{"formula": "trigonal ZrSe₂ (zirconium diselenide)", "sg": "P3̄m1, trigonal", "xc": "PBE+D3(BJ)", "stiffness matrix element C44 [GPa]": 15.06, "ν_VRH": 0.203}
{"formula": "omeiite (OsAs₂)", "sg": "Pnnm, orthorhombic", "case": "+1.5% (010) biaxial strain", "xc": "MACE-MPA-0 (machine-learned potential)", "mean atomic volume [Å³ per atom]": 17.6, "expt.": "unstrained OsAs2 (Pnnm): volume = 16.66 Å³/atom (298 K, diffraction)"}
{"formula": "Fe2PtNi", "sg": "Cmmm", "xc": "DFT-PBE", "remark": "doubtful: it includes the strain energy of another functional's geometry", "formation energy per atom [eV atom⁻¹]": -0.12}
{"formula": "A15 V₃Co", "case": "-0.8% (001) biaxial strain", "xc": "DFT-PBEsol", "strain energy Es [meV atom⁻¹]": 2.521, "⟨σ∥⟩ (tension positive) [GPa]": -4.079}
{"formula": "tetragonal SnCuO₂", "sg": "P4/nmm, tetragonal", "xc": "DFT (LDA)", "lowest optical phonon frequency at Γ (imaginary shown as negative) [cm^-1]": 19.46}
{"formula": "hexagonal ScTlS₂", "sg": "P6₃/mmc, hexagonal", "case": "+2% (101̄0) biaxial strain", "xc": "DFT-PBEsol", "lowest optical phonon frequency at Γ (imaginary shown as negative) [cm^-1]": 30.97, "average ε∞": 9.232, "directionally averaged long-wavelength refractive index": 3.038}
{"formula": "trigonal HgZnSe₂", "sg": "P3m1, trigonal", "xc": "r²SCAN+D3(BJ)", "remark": "doubtful: it includes the strain energy of another functional's geometry", "formation energy per atom [eV atom⁻¹]": -0.51}
{"formula": "monoclinic Pt₃Zn₃Sn₂", "sg": "Pm, monoclinic", "xc": "DFT-PBEsol", "shortest bond length from Pt to its first coordination sphere [Å]": 2.550, "d_max from Pt to its first coordination shell [Å]": 3.227}
{"formula": "monoclinic HfSn₃O₈", "sg": "P2/m, monoclinic", "case": "-1.2% (001) biaxial strain", "xc": "PBE0@PBE", "theoretical energy band gap [eV]": 4.23}
{"formula": "tetragonal TiRuO₄", "sg": "P4̄2₁m, tetragonal", "xc": "DFT-r2SCAN", "mean atomic volume [Å³ per atom]": 10.4}
{"formula": "orthorhombic HfPtSi₂", "sg": "Pmc2₁, orthorhombic", "case": "-3.6% (010) biaxial strain", "xc": "DFT-r2SCAN", "a [Å]": 3.157, "unit-cell edge length b [Å]": 6.932, "c-axis lattice parameter [Å]": 5.820, "density [g/cm^3]": 11.21, "avg. NN distance rNN [Å]": 2.521, "shortest bond length from Pt to its first coordination sphere [Å]": 2.426}
{"formula": "cubic HfSb", "sg": "Pm3̄m, cubic", "case": "in the HfPb lattice", "xc": "DFT-PBEsol", "avg. NN distance rNN [Å]": 3.093, "⟨dNN⟩ (Sb site, 8-fold coordination) [Å]": 3.093}
{"formula": "rhombohedral Li₇TaO₆", "sg": "R3, rhombohedral", "case": "-1.5% axial strain in the [0001] direction", "xc": "HSE06@PBE", "theoretical Eg (direct) [eV]": 6.743}
{"formula": "orthorhombic YNbSi₂", "sg": "Pmn2₁, orthorhombic", "xc": "PET-MAD-S 1.6 (machine-learned potential)", "mean atomic volume [Å³ per atom]": 18.0}
{"formula": "hexagonal Ga₂TeSe", "sg": "P6̄m2, hexagonal", "case": "35% unlike-species pairs, P6̄m2 ordering", "xc": "PBE+rVV10L", "remark": "doubtful: it includes the strain energy of another functional's geometry", "formation energy per atom [eV atom⁻¹]": -0.41}
{"formula": "rhombohedral NiFe", "sg": "R3̄m, rhombohedral", "xc": "WC", "near-Fermi-level density of states (DOS, window half-width ≈ 0.2 eV) [states/eV per atom]": 1.065, "spin polarisation of the electronic states near the Fermi level [%]": -64.41, "maximum site-projected spin moment [μ_B]": 2.637, "expt.": "Fe0.5Ni0.5 (alloy, Fm-3m): ordered moment = 2.54 μB (single crystal, for Fe, 300 K, disordered, neutron scattering)"}
{"formula": "orthorhombic SrPbZr₂O₆", "sg": "Pmm2, orthorhombic", "case": "(010) in-plane biaxial strain of +1.6%, no out-of-plane cell relaxation", "xc": "MACE-MPA-0 (machine-learned potential)", "strain energy Es [meV atom⁻¹]": 6.576, "⟨σ∥⟩ (tension positive) [GPa]": 4.112}
{"formula": "hexagonal CsBa₂PI₂", "sg": "P6̄m2, hexagonal", "case": "+3.38% [0001]/[112̄0] shear strain", "xc": "DFT (LDA)", "lowest optical phonon frequency at Γ (imaginary shown as negative) [cm^-1]": 36.39}
{"formula": "hexagonal NaLiS₂", "sg": "P6₃/mmc, hexagonal", "case": "(0001) in-plane biaxial strain of +3%, no out-of-plane cell relaxation", "xc": "RPBE", "theoretical Eg (direct) [eV]": 1.125}
{"formula": "monoclinic InAl₅", "sg": "C2/m, monoclinic", "case": "+4.5% axial strain in the [001] direction", "xc": "DFT-PBE", "d_max from Al to its first coordination shell [Å]": 3.086, "mean strain normal to the load axis [%]": -1.946}
{"formula": "monoclinic Mg₆O₅S", "sg": "P2/m, monoclinic", "case": "-2.25% axial strain along [010] at fixed cross-section", "xc": "DFT-PBEsol", "avg. NN distance rNN [Å]": 2.116, "shortest bond length from Mg to its first coordination sphere [Å]": 2.057, "d_max from Mg to its first coordination shell [Å]": 2.345}
{"formula": "Ti3C2Ge", "sg": "P63/mmc", "case": "+1.6% biaxial strain in the (0001) plane, other dimensions held", "xc": "DFT-PBEsol", "remark": "doubtful: the average over energy may be far from the value at the Fermi level itself, and can even change the other way", "near-Fermi-level density of states (DOS, window half-width ≈ 0.4 eV) [states/eV per atom]": 0.317}
{"formula": "rhombohedral Ga₂B₃As₅", "sg": "R3m, rhombohedral", "xc": "DFT-PBEsol", "formation energy per atom [eV atom⁻¹]": 0.06}
{"formula": "Ga6AlSb7", "sg": "Imm2", "case": "-0.5% biaxial strain in the (001) plane", "xc": "MACE-MPA-0 (machine-learned potential)", "strain energy Es [meV atom⁻¹]": 0.306, "⟨σ∥⟩ (tension positive) [GPa]": -0.329}
{"formula": "willemite-II silicon nitride", "xc": "GFN1-xTB (tight binding)", "remark": "without LO-TO splitting", "maximum zone-center phonon frequency (no LO-TO splitting) [cm^-1]": 751, "expt.": "Si3N4 (P63/m): highest zone-centre phonon = 1047 cm⁻¹ (Raman)"}
{"formula": "Cd3Zn2S3Se2", "sg": "Cm", "xc": "DFT-PBE", "remark": "doubtful: it includes the strain energy of another functional's geometry", "formation energy per atom [eV atom⁻¹]": -0.68}
{"formula": "monoclinic In₃PAsSb", "sg": "Pm, monoclinic", "xc": "MACE-MPA-0 (machine-learned potential)", "K0 [GPa]": 50}
{"formula": "tetragonal CsInSn₂O₆", "sg": "P4/mmm, tetragonal", "xc": "DFT-PBE", "formation energy per atom [eV atom⁻¹]": -1.27}
{"formula": "rhombohedral AlNbO₂", "sg": "R3̄m, rhombohedral", "xc": "DFT-PBEsol", "remark": "doubtful", "near-Fermi-level density of states (DOS, window half-width ≈ 0.2 eV) [states/eV per atom]": 0.450}
{"formula": "tetragonal Sr₂HfSnO₆", "sg": "P4/m, tetragonal", "xc": "MACE-MPA-0 (machine-learned potential)", "K0 [GPa]": 145}
{"formula": "orthorhombic SnGeO₄", "sg": "Cmmm, orthorhombic", "xc": "SevenNet-0 (machine-learned potential)", "mean atomic volume [Å³ per atom]": 11.1}
{"formula": "monoclinic TiWNi₂Si₄", "sg": "P2/m, monoclinic", "xc": "DFT-PBE", "shortest bond length from Ni to its first coordination sphere [Å]": 2.347, "d_max from Ni to its first coordination shell [Å]": 2.471}